Simulation summary

AgAuTeS3 [P21/m]
functional: DFT (r2SCAN)
net moment: 0.00 μB per atom

B31 manganese monophosphide
functional: DFT (r2SCAN)
volume: 12.3 Å³ per atom
observed: volume = 12.34 Å³/atom (diffraction)

Hf3InN [Pm-3m]
functional: DFT (r2SCAN)
calculated band gap: 0.00 eV

V2Ti2C3 [C2/m, no. 12], Be at an interstitial site
functional: DFT (r2SCAN)
binding energy of one added Be atom: -1.76 eV
volume that one added Be atom takes up: 4.9 Å³
change of the cell's net moment with one Be atom added: 0.00 μB

V8RuCu7O32 [P1, no. 1]
functional: r2SCAN+U+rVV10
bulk modulus: 98 GPa

Nb3GaO9 [Pmc2_1, no. 26]
functional: DFT (r2SCAN)
electronic permittivity by r2SCAN: 5.11

CdGeAsP [I2_12_12_1, no. 24]
functional: r2SCAN+rVV10
volume: 23.5 Å³ per atom

roquesite (copper indium disulfide)
functional: an optimally tuned hybrid (PBE-based, with a spin-orbit correction)
calculated excess of the least direct gap over the band gap, by the optimally tuned hybrid: 0.00 eV

Ga2Ca2O5 [Ima2, no. 46], (110)-oriented surface
functional: DFT (r2SCAN)
surface energy: 1.38 J/m²

Ta2Al3C4 [P63/mmc]
functional: DFT (r2SCAN)
net moment: 0.00 μB per atom

TaCoSr4O8 [Cmmm, no. 65]
functional: r2SCAN+U
volume: 13.4 Å³ per atom

ZnCdAsBr [Pmma, no. 51]
functional: DFT (r2SCAN)
energy of formation: -0.49 eV per atom

W15Sc16AgN48 [P1, no. 1]
functional: DFT (r2SCAN)
remark: the magnetic order is undecided
largest atomic moment: 0.61 μB
magnetisation: 0.01 T
lead of parallel spins over the best other order: 0.0 meV per magnetic atom

MgHg3Se4 [P-43m], (100) surface
functional: DFT (r2SCAN)
remark: on (100), next to Hg and Se
barrier to splitting gaseous H2 in r2SCAN: 1.42 eV
energy of H2's fragments side by side in r2SCAN: 0.55 eV
transition-state energy for splitting H2 in r2SCAN: 1.42 eV

Ru7Ta [P-6m2, no. 187], temperature: 1600
functional: PET-MAD, by classical dynamics at 300 K
linear thermal expansion at 300 K in dynamics under a universal potential: 8.0 10⁻⁶/K

Al2Ga4O9 [P-3c1, no. 165]
functional: hybrid DFT (HSE06)
net moment: 0.00 μB per atom

V3NiO8 [P1, no. 1]
functional: r2SCAN+U
bulk modulus: 149 GPa

ordered Sc1.5Ga0.5N [P6_3/mmc, no. 194]
functional: DFT (LDA)
density: 4.74 g/cm³
energy above competing phases: 21 meV/atom
states at Fermi level: 0.33 per eV per atom

VNi2Te3 [P6_3/mmc, no. 194]
functional: r2SCAN+rVV10
largest atomic moment: 2.32 μB
magnetisation: 0.00 T
size of the spin polarisation at Fermi level: 0.00 %
lead of parallel spins over the best other order: -4 meV per magnetic atom

IrV2B2 [Pnnm, no. 58]
functional: DFT (PBEsol)
calculated band gap: 0.00 eV

zinc orthosilicate phase II
functional: DFT (r2SCAN)
volume: 11.3 Å³ per atom
observed: Zn2SiO4 (R-3): volume = 12.46 Å³/atom (diffraction)

Y2ZrN3 [P-3m1]
functional: DFT (r2SCAN)
energy of formation: -1.97 eV per atom

SnZn7Y16S32 [P-43m, no. 215], (111)-oriented surface
functional: DFT (r2SCAN)
surface energy: 0.71 J/m²

niobium trisulphide-HP [P2_1/m, no. 11]
functional: r2SCAN+D4
density: 4.13 g/cm³
energy above competing phases: -30 meV/atom
states at Fermi level: 0.11 per eV per atom
observed: NbS3 (distorted ZrSe3 type, P-1): density = 4.143 g/cm³

Ti2SiC [P6_3/mmc, no. 194], Mg at an interstitial site
functional: DFT (r2SCAN)
remark: with the framework broken
binding energy of one added Mg atom: -2.33 eV

AlInZr [I4_1/amd, no. 141], (001)-oriented surface
functional: RPBE
adsorption energy of N by RPBE: -0.46 eV

Al4FeMn [P4/mmm, no. 123], no spin
functional: DFT (r2SCAN)
density: 4.77 g/cm³
cohesive energy: 3.87 eV/atom
states at Fermi level: 1.206 per eV per atom

PtNi7Si8 [P-1, no. 2], neutral Pt vacancy, Pt-rich
functional: DFT (r2SCAN)
defect formation energy: 2.59 eV

CsUVO6 [P21/c]
functional: hybrid DFT (HSE06)
calculated band gap: 3.91 eV

chalcopyrite silver indium ditelluride
functional: hybrid DFT (HSE06)
calculated least direct gap: 0.99 eV
calculated band gap with spin-orbit coupling: 0.76 eV
observed: smallest direct gap = 1.12 eV (300 K, absorption), band gap = 0.96 eV

MnGeBr4 [C2/m, no. 12]
functional: r2SCAN+U+rVV10
density: 4.40 g/cm³
energy above competing phases: 10 meV/atom

Mg4Hg3PbSi8P16 [I-4]
functional: r2SCANh
density: 3.96 g/cm³
energy above competing phases: 40 meV/atom